First-principles data

| Compound | Symmetry | Case | expt. | Method | Remark | Highest phonon wavenumber at q = 0 (without LO–TO splitting) [cm-1] |
|---|---|---|---|---|---|---|
| PtPdNiSi (platinum palladium nickel silicide) | Pmc2_1 | - | - | PET-OMat-S (machine-learned potential) | without LO-TO splitting | 406 |
| Ti2W2AlC3 (titanium tungsten aluminum carbide) | P3m1 | - | - | PET-OMat-S (machine-learned potential) | without LO-TO splitting | 694 |
| LaYO3 (lanthanum yttrium oxide) | P3m1 | -1.5% biaxial strain in the (10-10) plane | - | PBEsol | without LO-TO splitting | 499 |
| Pb2ZrTiO6 (lead zirconium titanium oxide) | P4mm | -3% uniaxial strain along [001], other dimensions held | - | PBE | without LO-TO splitting | 752 |
| AlInPAs | Pmn2_1 | - | - | PBEsol | without LO-TO splitting | 409 |
| cubic GaSb | - | -0.8% uniaxial strain along [001] | GaSb (F-43m): highest zone-centre phonon 226 cm⁻¹ (by Raman scattering, on a bulk sample) | LDA | without LO-TO splitting | 229 |
| Zn2Pb3SeTe4 | C2/m | - | - | PET-MAD-S 1.6 (machine-learned potential) | without LO-TO splitting | 211 |
| defect chalcopyrite Al2ZnSe4 | - | -1% uniaxial strain along [001] | - | PET-OMat-S (machine-learned potential) | without LO-TO splitting | 360 |